ZrSeTe in I212121, +1% uniaxial strain along [010], other dimensions held; GW (G₀W₀@HSE06); strong-absorption edge at α = 10 × 10⁴ cm⁻¹ 2.799 eV; spectral reflectance at 589 nm 21.77 %; index of refraction n for 589 nm light 2.749; imaginary part of the refractive index at 589 nm 0.000; index of refraction n for 193 nm light 1.468; imaginary part of the refractive index at 193 nm 1.494
4H-ZnS, +1% equibiaxial strain in (11-20), other strain components zero; DFT (PBEsol); strong-absorption edge at α = 10 × 10⁴ cm⁻¹ 3.552 eV; spectral reflectance at 589 nm 22.92 %; index of refraction n for 589 nm light 2.835; imaginary part of the refractive index at 589 nm 0.070; index of refraction n for 193 nm light 2.228; imaginary part of the refractive index at 193 nm 2.084 [observed: unstrained ZnS (F-43m): refractive index = 2.37 (at 589 nm)]
RuCu2O2F4 in C2/m; DFT (r2SCAN); strong-absorption edge at α = 10 × 10⁴ cm⁻¹ 0.864 eV; spectral reflectance at 589 nm 77.85 %; index of refraction n for 589 nm light 0.349; imaginary part of the refractive index at 589 nm 2.116; index of refraction n for 193 nm light 1.632; imaginary part of the refractive index at 193 nm 0.368
Na2CdBr4 in Cmmm, -0.75% strain applied along the [001] axis; DFT (r2SCAN); strong-absorption edge at α = 10 × 10⁴ cm⁻¹ 4.697 eV; spectral reflectance at 589 nm 8.986 %; index of refraction n for 589 nm light 1.856; imaginary part of the refractive index at 589 nm 0.000; index of refraction n for 193 nm light 2.334; imaginary part of the refractive index at 193 nm 0.427
NaSc2NbO6 in R3; hybrid DFT (HSE06); strong-absorption edge at α = 10 × 10⁴ cm⁻¹ 5.581 eV; spectral reflectance at 589 nm 10.76 %; index of refraction n for 589 nm light 1.976; imaginary part of the refractive index at 589 nm 0.000; index of refraction n for 193 nm light 2.585; imaginary part of the refractive index at 193 nm 0.649
Cd4Hf3SnO12 in P-1, +3% uniaxial strain along [001]; hybrid DFT (HSE06); strong-absorption edge at α = 10 × 10⁴ cm⁻¹ 4.861 eV; spectral reflectance at 589 nm 12.01 %; index of refraction n for 589 nm light 2.060; imaginary part of the refractive index at 589 nm 0.000; index of refraction n for 193 nm light 2.542; imaginary part of the refractive index at 193 nm 0.468
Ti4O4TeS3 in I4mm, fixed Zr4O4TeS3 cell; r2SCAN+D3(BJ); strong-absorption edge at α = 10 × 10⁴ cm⁻¹ 1.125 eV; spectral reflectance at 589 nm 40.38 %; index of refraction n for 589 nm light 3.800; imaginary part of the refractive index at 589 nm 1.567; index of refraction n for 193 nm light 1.331; imaginary part of the refractive index at 193 nm 1.071
SbGaO2Se in P4mm, biaxially strained by -0.75% in the (001) plane; DFT (PBEsol); strong-absorption edge at α = 10 × 10⁴ cm⁻¹ 2.172 eV; spectral reflectance at 589 nm 34.49 %; index of refraction n for 589 nm light 3.799; imaginary part of the refractive index at 589 nm 0.408; index of refraction n for 193 nm light 1.652; imaginary part of the refractive index at 193 nm 2.064
RbMgBiCl6 in P312, at 4.5 GPa; DFT (PBEsol); strong-absorption edge at α = 10 × 10⁴ cm⁻¹ 4.044 eV; spectral reflectance at 589 nm 12.82 %; index of refraction n for 589 nm light 2.115; imaginary part of the refractive index at 589 nm 0.000; index of refraction n for 193 nm light 1.447; imaginary part of the refractive index at 193 nm 0.709
Sr4PbSnS6 in C2/m; sX-LDA; strong-absorption edge at α = 10 × 10⁴ cm⁻¹ 2.209 eV; spectral reflectance at 589 nm 30.09 %; index of refraction n for 589 nm light 3.429; imaginary part of the refractive index at 589 nm 0.074; index of refraction n for 193 nm light 1.396; imaginary part of the refractive index at 193 nm 1.274
CaNbVO6 in Cm, shear strain of +1.5% between the [010] and [100] directions; Hartree-Fock; strong-absorption edge at α = 10 × 10⁴ cm⁻¹ 12.51 eV; spectral reflectance at 589 nm 6.273 %; index of refraction n for 589 nm light 1.668; imaginary part of the refractive index at 589 nm 0.000; index of refraction n for 193 nm light 1.740; imaginary part of the refractive index at 193 nm 0.000
cubic NO2; DD-r2SCANH; strong-absorption edge at α = 10 × 10⁴ cm⁻¹ 7.676 eV; spectral reflectance at 589 nm 6.141 %; index of refraction n for 589 nm light 1.659; imaginary part of the refractive index at 589 nm 0.000; index of refraction n for 193 nm light 2.038; imaginary part of the refractive index at 193 nm 0.003
Tl2ZnF4 in I4/mmm, biaxially strained by -2% in the (001) plane; DFT (r2SCAN); strong-absorption edge at α = 10 × 10⁴ cm⁻¹ 4.163 eV; spectral reflectance at 589 nm 10.49 %; index of refraction n for 589 nm light 1.958; imaginary part of the refractive index at 589 nm 0.000; index of refraction n for 193 nm light 1.868; imaginary part of the refractive index at 193 nm 0.804
BaAgPS4 in I-4; B3LYP; strong-absorption edge at α = 10 × 10⁴ cm⁻¹ 4.383 eV; spectral reflectance at 589 nm 13.22 %; index of refraction n for 589 nm light 2.142; imaginary part of the refractive index at 589 nm 0.000; index of refraction n for 193 nm light 2.331; imaginary part of the refractive index at 193 nm 1.267
ordered Sr0.5Ca0.5ZrO3 in P4/mmm; DFT (PBEsol); strong-absorption edge at α = 10 × 10⁴ cm⁻¹ 4.285 eV; spectral reflectance at 589 nm 14.98 %; index of refraction n for 589 nm light 2.263; imaginary part of the refractive index at 589 nm 0.000; index of refraction n for 193 nm light 1.944; imaginary part of the refractive index at 193 nm 1.694
Li3AsO4 in P-43n, -1.5% biaxial strain in the (001) plane; DFT (PBEsol); strong-absorption edge at α = 10 × 10⁴ cm⁻¹ 4.784 eV; spectral reflectance at 589 nm 9.052 %; index of refraction n for 589 nm light 1.861; imaginary part of the refractive index at 589 nm 0.000; index of refraction n for 193 nm light 1.997; imaginary part of the refractive index at 193 nm 0.798
PdGeS in Pca21, biaxially strained by +1.5% in the (010) plane; hybrid DFT (HSE06); strong-absorption edge at α = 10 × 10⁴ cm⁻¹ 1.262 eV; spectral reflectance at 589 nm 47.26 %; index of refraction n for 589 nm light 4.761; imaginary part of the refractive index at 589 nm 1.708; index of refraction n for 193 nm light 1.664; imaginary part of the refractive index at 193 nm 1.843
Y2S3 in Fddd; PBE0; strong-absorption edge at α = 10 × 10⁴ cm⁻¹ 4.225 eV; spectral reflectance at 589 nm 15.81 %; index of refraction n for 589 nm light 2.321; imaginary part of the refractive index at 589 nm 0.000; index of refraction n for 193 nm light 2.531; imaginary part of the refractive index at 193 nm 0.818 [observed: Y2S3 (P21/m): refractive index = 2.61 (at 589 nm)]
CdHfF6 in P4/mmm, P4/mmm order with 67% unlike pairs; DFT (PBEsol); strong-absorption edge at α = 10 × 10⁴ cm⁻¹ 6.342 eV; spectral reflectance at 589 nm 3.368 %; index of refraction n for 589 nm light 1.450; imaginary part of the refractive index at 589 nm 0.000; index of refraction n for 193 nm light 1.812; imaginary part of the refractive index at 193 nm 0.189
Sn2LaTaO6 in R-3; DD-r2SCANH; strong-absorption edge at α = 10 × 10⁴ cm⁻¹ 4.484 eV; spectral reflectance at 589 nm 15.57 %; index of refraction n for 589 nm light 2.304; imaginary part of the refractive index at 589 nm 0.000; index of refraction n for 193 nm light 2.637; imaginary part of the refractive index at 193 nm 1.336
chalcopyrite CuAlS2 in I-42d, +2% biaxial strain in the (110) plane, other dimensions held; DFT (r2SCAN); strong-absorption edge at α = 10 × 10⁴ cm⁻¹ 3.275 eV; spectral reflectance at 589 nm 21.13 %; index of refraction n for 589 nm light 2.702; imaginary part of the refractive index at 589 nm 0.013; index of refraction n for 193 nm light 2.975; imaginary part of the refractive index at 193 nm 1.071 [observed: unstrained CuAlS2 (chalcopyrite, I-42d): refractive index = 2.4]
AuCl3 in P21/c, +4.5% shear strain between [001] and [010]; OFR2; strong-absorption edge at α = 10 × 10⁴ cm⁻¹ 1.689 eV; spectral reflectance at 589 nm 27.77 %; index of refraction n for 589 nm light 2.416; imaginary part of the refractive index at 589 nm 1.308; index of refraction n for 193 nm light 1.794; imaginary part of the refractive index at 193 nm 0.317
Pb4HgS3Se2 in I4/mmm; hybrid DFT (HSE06); strong-absorption edge at α = 10 × 10⁴ cm⁻¹ 1.703 eV; spectral reflectance at 589 nm 43.10 %; index of refraction n for 589 nm light 4.527; imaginary part of the refractive index at 589 nm 1.131; index of refraction n for 193 nm light 1.039; imaginary part of the refractive index at 193 nm 1.718
KBa2O6Br in R-3, fixed KBa2O6I cell; r2SCAN50; strong-absorption edge at α = 10 × 10⁴ cm⁻¹ 7.928 eV; spectral reflectance at 589 nm 6.508 %; index of refraction n for 589 nm light 1.685; imaginary part of the refractive index at 589 nm 0.000; index of refraction n for 193 nm light 1.821; imaginary part of the refractive index at 193 nm 0.000